RhPd3Bi8 in C2/m / r2SCAN+D3(BJ)-ATM / electronic density of states near the Fermi level (within about 0.4 eV): 0.364 states/eV per atom
NaAu3ZrTe4 in P-43m / DFT-r2SCAN / cell volume per atom: 31.2 Å³/atom
Ga3Y6Mg2Si in I4mm / DFT-r2SCAN / electronic density of states near the Fermi level (within about 0.4 eV): 0.604 states/eV per atom
Ti3HfAl2C2 in P3m1 / OFR2 / electronic density of states near the Fermi level (within about 0.2 eV): 0.339 states/eV per atom
Al2Ga5InSb8 in R3m / DFT-PBEsol / bulk modulus B0: 50 GPa
Sn5Ag in Cmmm / DFT-HSE06 (remark: doubtful: it relaxed to a cell whose proportions differ from the given one's by over 8%) / formation energy per atom: 0.17 eV/atom
Hf3GeO8 in P-43m / DFT-HSE06 / computed direct gap Eg,dir: 6.152 eV
PtNiCuRu in Pmmm / DFT-PBEsol (remark: doubtful: the cell and its end members may not have kept one structure) / energy of mixing ΔE_mix (reference states: PtNiCu2 and PtNiRu2, both in space group P4/mmm): 135.3 meV per atom
HfGe3Si2N8 in R3m / DFT-HSE06 / computed direct gap Eg,dir: 3.034 eV
PdPtLa2P2 in P-6m2, (0001)-plane biaxial strain: -2% / PET-OMat-S (machine-learned potential) / cell volume per atom: 20.8 Å³/atom
InYAl in P63/mmc / DFT-HSE06 / formation energy per atom: -0.55 eV/atom
SrNi2As2 in I4/mmm / DFT-PBEsol / unit-cell parameter a: 4.110 Å / c lattice constant: 10.14 Å / ρ: 6.880 g cm⁻³ / mean nearest-neighbor separation: 2.524 Å / minimum first-shell distance around Sr: 3.226 Å / longest Sr–X distance (X = first-shell neighbor): 4.110 Å [experiment: a = 4.137, c = 10.188 Å (ThCr2Si2-type tetragonal, single crystal, 124 K, single-crystal x-ray diffraction)]
ordered Sn0.5Ge0.5Se in Cm / DFT-PBEsol / ρ: 6.068 g cm⁻³ / mean nearest-neighbor separation: 2.758 Å / unit-cell parameter a: 7.075 Å / b lattice parameter: 4.055 Å / c lattice constant: 7.060 Å / β (conventional cell): 109.3 °
Pt8NiPd in P4/m / DFT-r2SCAN (remark: doubtful: the run may have ended in a false, metastable or unconverged electronic or spin state) / electronic density of states near the Fermi level (within about 0.2 eV): 1.366 states/eV per atom / spin polarization around the Fermi energy: -22.11 % / maximum local spin moment: 1.060 Bohr magnetons
Sn4Mn4InLi3 in I4mm / DFT-PBEsol / total magnetic moment per atom: 0.78 μB per atom
Ni2LaSrSb2 in P-3m1 / DFT-HSE06 (remark: without LO-TO splitting) / highest phonon wavenumber at q = 0 (without LO–TO splitting): 215 cm^-1